Simulation summary

crystal & space group & system & expt. & theory & remark & result \\
\hline
delafossite AgAlO2 & R-3m & - & band gap = 3.2 eV (3-layer polytype, powder, diffuse reflectance) & HSE & - & calculated band gap 2.80 eV \\
orthorhombic NbCuNi₆ & Cmmm & (001) plane strained biaxially by -3%, remaining dimensions unchanged & - & PET-OMAD-S (machine-learned potential) & without LO-TO splitting & highest zone-center phonon 323 cm-1 \\
monoclinic LaHf₂Hg₃In₆ & C2/m & - & - & MACE-MPA-0 (machine-learned potential) & - & bulk modulus 60 GPa \\
monoclinic Sc₃In₂AlN₆ & P2/m & - & - & GGA-PBEsol & without LO-TO splitting & highest zone-center phonon 637 cm-1 \\
rhombohedral In₄Se₃S & R3m & ε_[112̄0] = +0.5%, uniaxial & - & optB88-vdW & - & calculated band gap 0.38 eV \\
trigonal MgZn₂O₃ & P3m1 & at 10 gigapascals & MgZn2O3 (alloy, P63mc): band gap = 3.99 eV (film, optical transmission) & PBE0 & - & calculated smallest direct gap 3.844 eV \\
MgSiO3 & C2/m & - & - & r²SCAN & - & hole mass (harmonic mean over directions) 2.599 m_e \\
Cd2HgBe2S5 & R3m & - & - & HSE & - & formation energy -0.68 eV/atom \\